Computed values

Calculations on HfNiSi2 (hafnium nickel silicide) (#51) (under 12 GPa) with DFT-PBE yield a volume per atom of 14.1 Å³ per atom. Calculations on CaPbRu2O6 (calcium lead ruthenium oxide) (#121) with DFT-PBE yield a volume per atom of 12.2 Å³ per atom. With DFT-HSE06, we obtain for PbGeSSe (Pmn21) (+4.5% shear strain between [001] and [100]) a theoretical lowest direct bandgap of 0.803 eV. Calculations on CdHg4SSe4 (Imm2) with Stillinger-Weber (force field) yield a volume per atom of 27.4 Å³ per atom. With DFT (LDA), we obtain for ordered CdCl1.5Br0.5 (#156) (remark: without LO-TO splitting) a highest Γ-point phonon frequency of 249 1/cm. With DFT-r2SCAN, we obtain for Ta2O5 (tantalum oxide) (#55) a conduction-band effective mass of 0.69 m₀. With DFT-PBE, we obtain for BaMn2As2 (barium manganese arsenide) (#139) (remark: not the ground state) a volume per atom of 20.5 Å³ per atom. Calculations on Ti2N2O (#36) (ε_[100] = +0.5%, uniaxial) with DFT-PBEsol yield a lattice constant a of 10.07 Å, a b-axis lattice constant of 5.964 Å, a c of 5.413 Å, a mass density of 2.856 g/cm3, a mean nearest-neighbour distance of 1.843 Å and a minimum first-shell coordination distance d_min of O of 1.812 Å. With HSEsol, we obtain for half-Heusler PdScSb (#216) a theoretical band gap of 0.50 eV. Measurements on PdScSb (F-43m) find a band gap of 0.23 eV. Calculations on a free-standing 2D crystal of Ta3Se2S4 with DFT-PBE yield a mean nearest-neighbour distance of 2.507 Å, a z_max − z_min of the atomic positions of 3.484 Å, a lattice constant a of 5.855 Å and an average Ta-site bond length (6 nearest neighbors) of 2.525 Å. With DFT-PBEsol, we obtain for LiSc (P4/mmm) a heat of formation of 0.13 eV atom⁻¹. With PET-MAD-S 1.6 (machine-learned potential), we obtain for ordered Cd0.5Zn0.5O (#115) (remark: without LO-TO splitting) a highest Γ-point phonon frequency of 503 1/cm. Calculations on CuCo2S4 (copper cobalt sulfide) (#227) (under 10 GPa) with DFT-PBE yield a density of states within about 0.4 eV of the Fermi energy of 0.418 states/eV per atom. With DFT-PBEsol, we obtain for alpha-ReCsO4 (#141) a lattice constant a of 5.907 Å, a c of 14.65 Å, a mass density of 4.977 g/cm3 and a mean nearest-neighbour distance of 1.968 Å. Measurements on ReCsO4 (orthorhombic H0_4, Pnma) find a density of 4.99 g/cm³. Calculations on ordered In0.25Ga0.75S (#156) with HSE06@PBE yield a theoretical lowest direct bandgap of 1.969 eV. Calculations on ordered Mg0.5Zn0.25Cd0.25O (#115) with DFT-PBEsol yield a theoretical band gap of 1.31 eV. With DFT-PBEsol, we obtain for the Ba-Ag-Pb compound BaAg2Pb (#166) (-3% [0001] uniaxial strain, lateral dimensions fixed) a density of states within about 0.2 eV of the Fermi energy of 0.305 states/eV per atom, a ⟨v_F⟩ of 6.808 10⁵ m/s and a uniaxial stress (tension positive) of -1.330 GPa. With GW (G0W0 from PBE), we obtain for ordered Sc0.5Al0.5BN2 (#6) (ε_[001] = -3%, uniaxial) a theoretical lowest direct bandgap of 3.527 eV. With r2SCAN+D3(BJ), we obtain for W2TaReS8 (tungsten tantalum rhenium sulfide) (#187) (ε_[11-20] = -1%, uniaxial) a volume per atom of 18.2 Å³ per atom. With TPSS, we obtain for Pb2TiCrO6 (P4/mmm) (remark: doubtful: it includes the strain energy of another functional's geometry) a heat of formation of -1.97 eV atom⁻¹. Calculations on ordered ZrW0.5Mo0.5N2 (#8) with PET-OMAD-S (machine-learned potential) yield a volume per atom of 10.9 Å³ per atom. With WC, we obtain for simple cubic Se (under 4.5 GPa) a density of states within about 0.2 eV of the Fermi energy of 0.448 states/eV per atom and a ⟨v_F⟩ of 17.01 10⁵ m/s. Calculations on CaZnSn2O6 (calcium zinc tin oxide) (#146) with rigid-ion Morse (force field) yield a Hill shear modulus of 61.61 GPa, a Young's modulus (Voigt–Reuss–Hill average) of 159.7 GPa, an elastic stiffness coefficient c11 of 268.6 GPa, an elastic stiffness coefficient c12 of 116.1 GPa, an elastic stiffness coefficient c13 of 72.18 GPa and an elastic stiffness coefficient c33 of 165.4 GPa. With GLLB-SC, we obtain for ordered Ge1.5Si1.5N4 (#6) (ε_[010] = -2.25%, uniaxial) a conduction-band effective mass of 0.38 m₀. With SevenNet-0 (machine-learned potential), we obtain for Nb2VN3 (niobium vanadium nitride) (#164) (under 1.5 GPa) a volume per atom of 10.3 Å³ per atom. With MACE-MPA-0 (machine-learned potential), we obtain for C15 Au2Na (remark: without LO-TO splitting) a highest Γ-point phonon frequency of 175 1/cm. With DFT-PBE, we obtain for ZrSi3C2Ge2 (#6) a mass density of 4.647 g/cm3, a mean nearest-neighbour distance of 2.083 Å, a lattice constant a of 5.195 Å, a b-axis lattice constant of 3.070 Å, a c of 7.725 Å and a conventional-cell β of 90.09 °. Calculations on TaNiAl2 (Fm-3m) with MACE-MPA-0 (machine-learned potential) yield a min. optical phonon freq. at Γ (imag. as negative) of 111.6 1/cm. With MACE-MPA-0 (machine-learned potential), we obtain for Ca2AuScO4 (calcium gold scandium oxide) (#123) (remark: without LO-TO splitting) a highest Γ-point phonon frequency of 587 1/cm. Calculations on TiO2 (titanium oxide) (#227) (+3% biaxial strain in (001), no Poisson relaxation) with GFN1-xTB (tight binding) yield an energy difference ΔE with respect to the unstrained lattice of 15.94 meV/atom and a half-trace of the in-plane stress tensor (compression negative) of 3.767 GPa. With DFT-PBE, we obtain for Mn5Si3 (manganese silicide) (#193) (biaxially strained by +1.5% in the (0001) plane) a density of states within about 0.4 eV of the Fermi energy of 1.254 states/eV per atom, an energy difference ΔE with respect to the unstrained lattice of 7.824 meV/atom and a half-trace of the in-plane stress tensor (compression negative) of 7.100 GPa. Calculations on Pb2MgBr6 (lead magnesium bromide) (#164) with PET-OMAD-S (machine-learned potential) (remark: without LO-TO splitting) yield a highest Γ-point phonon frequency of 281 1/cm.